According to PET-OMAD-S (machine-learned potential), neutral V_Si (site 3 of 3) in ordered Ge0.25Si0.75 (Pmm2) (+1% equibiaxial strain in (100) ∥ cubic {110}, supercell size: 32 atoms, μ at the Si-rich limit) has a formation enthalpy of 3.1 eV.
At the DFT (PBEsol) level, the (0001) surface of ZrTi3 (P63/mmc) (4.7 Å film) shows an avg. NN distance rNN of 2.664 Å, a vertical distance between the film's topmost and bottommost nuclei of 3.030 Å and a shortest interatomic distance of 2.583 Å.
According to AM05, the YInTeSe(11-20) surface (R3m) (d_slab = 8.4 Å) (remark: doubtful: it includes the strain energy of another functional's geometry) has an E_surf of 0.5 J/m2.
At the r2SCAN meta-GGA level, Sn_Sb (site 4 of 5) in In2Ga4AsSb5 (Pm) (dopant: Sn, 10%) shows a unit cell dimension a of 7.546 Å, a lattice parameter b of 4.357 Å, a c-axis lattice parameter of 10.88 Å, an average bond length at the dopant site (4 nearest neighbors) of 2.718 Å and a per-atom volume change ΔV/V0 of -0.347 %.
At the DFT-LDA level, an atomically thin sheet of BiSb3Se2Te4 shows an ionisation energy of 5.1 eV.
At the PET-OMat-S+D3(BJ) (machine-learned potential) level, S substituting for As in cubic BAs (F-43m) (1 in 16) shows a substitution energy E_sub of 0.5 eV.
At the HSE06 hybrid DFT level, an atomically thin sheet of rucklidgeite (PbBi2Te4) (R-3m) (2L) shows a computed E_gap of 1.0 eV. In the lab, PbBi2Te4 (R-3m) shows a band gap of 0.23 eV (an indirect gap, at 17 K, by angle-resolved photoemission, on a single crystal).
According to PET-OMat-S+D3(BJ) (machine-learned potential), Cs4SnPb3Br12 (Im-3m) has a mean atomic volume of 41 A^3/atom.
According to DFT (PBE), neutral V_O (site 4 of 4) in ordered Hf0.5Zr0.25Ti0.25O2 (Cmm2) (calculated in a cell of 24 atoms) has a mean outward NN displacement Δr around the defect of 0.098 Å and a largest displacement of a host atom of 0.115 Å.
According to HSEsol, a sheet of Ga6Te2SSe3 (remark: doubtful) has an electron affinity (EA) of 3.6 eV.
At the DFT (PBEsol) level, WMoSi2C4 (P3m1) shows a N(E) within ~0.4 eV of EF of 0.383 states/eV per atom.
According to DFT (PBE), SrAgAu4 (Cmmm) has a crystallographic density Dx of 12.40 g/cm³, an avg. NN distance rNN of 2.922 Å, a unit cell dimension a of 5.692 Å, a lattice parameter b of 9.903 Å, a c-axis lattice parameter of 4.671 Å and an average distance from Ag to its 6 nearest neighbors of 2.853 Å.